With DFT (r2SCAN), we obtain for orthorhombic rubidium aluminate (RbAlO$_2$) (Pbca) a bulk modulus B$_0$ of 74 GPa.

Calculations on SrPt2AuO6 (Cmmm) with DFT (r2SCAN) yield a bulk modulus B$_0$ of 186 GPa.

With r2SCAN+rVV10, we obtain for VIrGe (F-43m) a bulk modulus B$_0$ of 210 GPa.

With DFT (r2SCAN), we obtain for monoclinic Al$_{10}$Zn$_2$Ta$_3$ (C2/m) a bulk modulus B$_0$ of 120 GPa.

Calculations on Zn2GeAs2I2 (P-4m2) with r2SCAN+rVV10 yield a bulk modulus B$_0$ of 29 GPa.

With r2SCAN+rVV10, we obtain for cubic BiAg$_4$Li$_8$Sb$_3$ (P$\bar{4}$3m) a bulk modulus B$_0$ of 51 GPa.

Calculations on orthorhombic BiIn$_2$Cs$_4$Sb$_3$ (Cmcm) with r2SCAN+rVV10 yield a bulk modulus B$_0$ of 13 GPa.

With DFT (r2SCAN), we obtain for SrIr2O6 (P-31m) a bulk modulus B$_0$ of 105 GPa.

Calculations on SrBi3 (Pm-3m) with r2SCAN+rVV10 yield a bulk modulus B$_0$ of 48 GPa.

With DFT (r2SCAN), we obtain for KGa2F6 (F-43m) a bulk modulus B$_0$ of 83 GPa.

With r2SCAN+U, we obtain for rhombohedral Ta$_3$TiO$_6$ (R$\bar{3}$) a bulk modulus B$_0$ of 171 GPa.

Calculations on orthorhombic In$_2$CdGeN$_4$ (Cmc2$_1$) with DFT (r2SCAN) yield a bulk modulus B$_0$ of 148 GPa.

Calculations on tetragonal ordered Ta$_{0.5}$Nb$_{0.5}$Ni$_3$ (P4/mmm) with DFT (r2SCAN) yield a bulk modulus B$_0$ of 237 GPa.

Calculations on tetragonal NbCu$_2$Cs$_3$Te$_4$I$_2$ (I$\bar{4}$2m) with DFT (r2SCAN) yield a bulk modulus B$_0$ of 10 GPa.

Calculations on Cs2HgCd3Te5 (P-1) with DFT (r2SCAN) yield a bulk modulus B$_0$ of 14 GPa.

With DFT (r2SCAN), we obtain for orthorhombic PtThSb$_3$ (Pbcm) a bulk modulus B$_0$ of 90 GPa.

With DFT (r2SCAN), we obtain for cubic Al$_3$Cu$_8$Ni$_{12}$B$_6$ (Fm$\bar{3}$m) a bulk modulus B$_0$ of 210 GPa.

Calculations on tetragonal CuPtFe$_2$ (P4/mmm) with DFT (r2SCAN) yield a bulk modulus B$_0$ of 194 GPa.

With DFT (r2SCAN), we obtain for rhombohedral Nb$_2$TaLiNa$_2$O$_6$ (R3m) a bulk modulus B$_0$ of 166 GPa.

With DFT (r2SCAN), we obtain for monoclinic Zr$_2$Sc$_3$MgN$_6$ (C2/m) a bulk modulus B$_0$ of 218 GPa.

Calculations on cubic GaIrNbLi (F$\bar{4}$3m) with r2SCAN+rVV10 yield a bulk modulus B$_0$ of 188 GPa.

With r2SCAN+rVV10, we obtain for rhombohedral CuPd$_3$Mg$_4$GeSb$_3$ (R3m) a bulk modulus B$_0$ of 89 GPa.

Calculations on Y2Sc4SiS5 (C2/m) with DFT-PBEsol yield a bulk modulus B$_0$ of 99 GPa.

Calculations on cubic PtLiSe (F$\bar{4}$3m) with r2SCAN+rVV10 yield a bulk modulus B$_0$ of 93 GPa.

Calculations on rhombohedral MgSi$_2$As$_2$Br$_2$ (R$\bar{3}$m) with r2SCAN+rVV10 yield a bulk modulus B$_0$ of 30 GPa.

Calculations on orthorhombic WTaB$_2$ (Amm2) with DFT (r2SCAN) yield a bulk modulus B$_0$ of 330 GPa. In the lab, Ta0.5W0.5B (alloy, Cmcm) shows a bulk modulus of 337 GPa (radial X-ray diffraction in a diamond-anvil cell).

With r2SCAN+U, we obtain for rhombohedral Rh$_3$Fe$_2$LiO$_8$ (R$\bar{3}$m) a bulk modulus B$_0$ of 187 GPa.

With DFT (r2SCAN), we obtain for rhombohedral Sn$_{15}$Pt$_{16}$S$_{17}$ (R3) a bulk modulus B$_0$ of 124 GPa.

Calculations on rhombohedral Hf$_3$YKCN$_4$ (R3m) with DFT (r2SCAN) yield a bulk modulus B$_0$ of 157 GPa.

With DFT (r2SCAN), we obtain for tetragonal TcMo$_2$ (I4/mmm) a bulk modulus B$_0$ of 287 GPa.

Calculations on rhombohedral TiSc$_2$B$_4$N (R3m) with DFT (r2SCAN) yield a bulk modulus B$_0$ of 219 GPa.

Calculations on orthorhombic potassium zirconate (K$_2$ZrO$_3$) (Cmc2$_1$) with DFT (r2SCAN) yield a bulk modulus B$_0$ of 51 GPa.